First-principles data

DFT (r2SCAN) predicts that a (101̄0)-oriented surface of ReB2-type RuB₂ (5.0 Å thick film) has a calculated band gap of 0.00 eV. Experiment gives bulk RuB2 (Pmmn) a band gap of 0 eV (a metal, no gap). HISS gives HfTi4N5 (I4/mmm) a density of states within about 0.4 eV of the Fermi level of 0.320 states/eV per atom. r2SCAN+SOC predicts that zinc on the palladium site (ZnPd) (site 1 of 3) in palladium nickel germanide Pd₃Ni₅Ge₄ (Pm, monoclinic) (1 out of 6) has a density of states within about 0.4 eV of the Fermi level of 0.446 states/eV per atom. DFT (r2SCAN) predicts that a neutral phosphorus-on-antimony antisite defect (PSb) in ordered In₀.₂₅Ga₀.₇₅P₀.₅Sb₀.₅ (P4̄m2, tetragonal) (32 atoms/cell) has a mean outward shift of the defect site's first shell of neighbours of -0.190 Å and a largest shift of a host atom of 0.211 Å. DFT (r2SCAN) predicts that ordered InP₀.₅As₀.₂₅Sb₀.₂₅ (Cm, monoclinic) has a calculated gap between filled and empty levels of 0.090 eV. MACE-MPA-0 (machine-learned potential) gives a neutral cobalt-on-magnesium antisite defect (CoMg) in magnesium cobalt nickel carbide MgCoNi₂C (P4/mmm, tetragonal) (30-atom supercell, referenced to the pure elements) a defect formation energy of 1.43 eV. PBEsol+DMFT predicts that the Mg-Cr-Pt compound Mg₃CrPt₁₂ (P4/mmm, tetragonal) has a largest lasting moment of a d shell in the paramagnet of 3.305 μB and a largest instantaneous moment of a d shell of 3.609 μB. DFT (LDA) predicts that the (110) surface of MoIr3Al2 (P4/mmm) (8.1 Å film) has a density of states within about 0.2 eV of the Fermi level of 0.713 states/eV per atom. DFT (r2SCAN) predicts that the Y-Pd-Al compound Y₃Pd₂Al (P4/mmm, tetragonal) has a density of states within about 0.2 eV of the Fermi level of 0.565 states/eV per atom. DFT (PBEsol) gives the indium gallium aluminum antimonide InGaAlSb₃ (Amm2, orthorhombic) a lowest optical phonon at the zone centre (negative if imaginary) of 14.84 cm⁻¹. DFT (r2SCAN) gives nitrogen on the oxygen site (NO) in yttrium silver palladium oxide YAgPd₆O₈ (Pm3̄, cubic) (1 out of 16) a substitution energy of 2.84 eV. r2SCAN+rVV10 gives a two-dimensional structure of HPbOI (C2/m, monoclinic) (number of layers: 1) an ionization energy of 5.96 eV. DFT (r2SCAN) gives the Ti-Cu-Al compound Ti₃CuAl₈ (Imm2, orthorhombic) a lattice constant a of 3.871 Å, a lattice constant b of 3.949 Å and a lattice constant c of 24.00 Å. r2SCAN-L gives Si substituting for Al (site 1 of 2) in Ga4Al2N3P3 (P2) (1 in 8) (remark: doubtful: it includes the strain energy of another functional's geometry) a substitution energy of 1.18 eV. hybrid DFT (HSE06) gives a (110)-oriented surface of La-Pt compound LaPt (Fm3̄m, cubic) (12.6 Å thick film) a density of states within about 0.2 eV of the Fermi level of 0.499 states/eV per atom. BEEF-vdW predicts that SrAg₂TeS (Cmcm, orthorhombic) has an energy of formation of -0.77 eV/atom. DFT (PBEsol) gives the iridium phosphide IrP₂ (P2₁/c, monoclinic) a calculated smallest direct gap of 1.572 eV. hybrid DFT (HSE06) gives the (100) surface of YHOSe (P21/m) (5.1 Å film) an electron affinity of 2.39 eV. BEEF-vdW predicts that a (100)-oriented surface of La-Cu-Sn compound La₃Cu₂Sn₂ (Immm, orthorhombic) (10.9 Å thick film) has a work function of 3.63 eV. DFT (PBEsol) predicts that the lanthanum zinc silicide LaZnSi (P6₃/mmc, hexagonal) has a density of states within about 0.2 eV of the Fermi level of 0.753 states/eV per atom, a shear modulus (Hill average) of 61.45 GPa, a Young's modulus (Hill average) of 148.3 GPa, an elastic constant C11 of 182.3 GPa, an elastic constant C12 of 44.21 GPa and an elastic constant C13 of 48.37 GPa. MVS predicts that the (0001) surface of MnIr2Al4 (R-3m) (20.1 Å film) has a net moment of 0.46 μB/atom. DFT (PBEsol) predicts that a (100)-oriented surface of monoclinic Lu₂O₃ (C2/m, monoclinic) (4.5 Å thick film) has a surface energy of 1.37 J/m2. DFT (PBEsol) gives a neutral C interstitial in Ru2Co3NiAl6 (Pmmm) (24-atom cell) a density of states within about 0.4 eV of the Fermi level of 0.457 states/eV per atom, a spin polarisation near the Fermi level of 1.34 %, a net spin moment of the cell of 0.520 μB and a largest spin moment on one atom of 0.152 μB. hybrid DFT (HSE06) gives thallium on the cadmium site (TlCd) in AgCuCdSiS₄ (I4̄, tetragonal) (1 out of 4) (remark: doubtful: it includes the strain energy of another functional's geometry) a substitution energy of 1.58 eV. hybrid DFT (HSE06) gives the (100) surface of SrRhZn (P4/nmm) (6.7 Å film) a calculated band gap of 0.00 eV. HSE12s gives aluminum on the boron site (Al_B) in V₅BGe₃ (P6₃/mcm, hexagonal) (1 out of 4) a density of states within about 0.4 eV of the Fermi level of 0.440 states/eV per atom. AM05 gives lead on the niobium site (PbNb) (next to 3 C and 3 N) in Nb₂MoCN₂ (P3m1, trigonal) (1 out of 8) a density of states within about 0.4 eV of the Fermi level of 0.202 states/eV per atom. hybrid DFT (HSE06) predicts that a neutral arsenic interstitial (Asᵢ) in calcium copper arsenide CaCu₆As₂ (P4/mmm, tetragonal) (36-atom supercell, referenced to the pure elements) (remark: doubtful: it includes the strain energy of another functional's geometry) has a defect formation energy of 1.19 eV. DFT (PBEsol) predicts that HgCN₂ (C2/m, monoclinic) (remark: doubtful: two programs disagree under PBEsol) has a calculated band gap of 0.65 eV. hybrid DFT (HSE06) gives a (100)-oriented surface of Ag-Cu compound Ag₂Cu₃ (P4/nmm, tetragonal) (11.5 Å thick film) a work function of 4.13 eV. PET-OMat-S (machine-learned potential) gives the Zr-Mn-Sn-Pb compound Zr₆MnSnPb (P6̄, hexagonal) a transverse speed of sound in a polycrystal of 2.476 km/s and an elastic Debye temperature of 294.1 K. DFT (LDA) predicts that a (001)-oriented surface of AuAsTe (P2₁/c, monoclinic) (12.9 Å thick film) has a density of states within about 0.2 eV of the Fermi level of 0.394 states/eV per atom.